At the PET-OMAD-S (machine-learned potential) level, tetragonal La2TiN2Se2 (I4/mmm) shows a volume per atom of 18.5 Å^3/atom.

According to r²SCAN, monoclinic LaCu2BiS4 (P2/m) has a volume per atom of 21.0 Å^3/atom.

According to HSE, tetragonal Sc2Rh4TlAl (P4/mmm) has a volume per atom of 15.7 Å^3/atom.

According to HSE03, tetragonal YCo2As2 (I4/mmm) has a volume per atom of 15.6 Å^3/atom.

At the r²SCAN level, orthorhombic VSn2 (Fddd) shows a volume per atom of 20.1 Å^3/atom. In experiments on it, the volume is 20.24 Å³/atom (diffraction).

At the r²SCAN level, monoclinic Rb2KNaCu2P2 (Pm) shows a volume per atom of 26.7 Å^3/atom.

According to GGA-PBEsol, Ta6V2Pd (Immm) (+1.5% uniaxial strain along [010]) has a volume per atom of 16.4 Å^3/atom.

According to rev-vdW-DF2, trigonal TiPt3S8 (P-3m1) has a volume per atom of 18.6 Å^3/atom.

At the r²SCAN level, monoclinic Ti2Ta2Nb2C3 (C2/m) shows a volume per atom of 13.7 Å^3/atom.

At the LDA level, cubic PuSb (Fm-3m) (+0.75% biaxial strain in the (001) plane) shows a volume per atom of 28.6 Å^3/atom. Experimentally, unstrained PuSb (Fm-3m) has a volume of 30.39 Å³/atom (diffraction).

According to PET-MAD-S 1.6 (machine-learned potential), β-MoB (Cmcm) (+1.6% uniaxial strain along [010]) has a volume per atom of 10.4 Å^3/atom. Experimentally, unstrained MoB (I41/amd) has a volume of 10.23 Å³/atom (diffraction).

According to PET-OMat-S (machine-learned potential), tetragonal Mg2Sc2Cu (I4/mmm) has a volume per atom of 20.9 Å^3/atom.

At the HSE level, HfTiVTa2C5 (Pm) (+0.8% biaxial strain in the (001) plane) shows a volume per atom of 10.8 Å^3/atom.

At the GGA-PBEsol level, triclinic CaC2 (P-1) (started as P-1 (form 1)) shows a volume per atom of 15.5 Å^3/atom. Experiment gives it a volume of 16.32 Å³/atom (diffraction).

At the HSE level, rhombohedral ZnPbO3 (R32) shows a volume per atom of 12.3 Å^3/atom.

At the rev-vdW-DF2 level, monoclinic Te2O2SeS (Pm) (+2% biaxial strain in the (001) plane) (remark: doubtful: it relaxed to a cell whose proportions differ from the given one's by over 8%) shows a volume per atom of 19.5 Å^3/atom.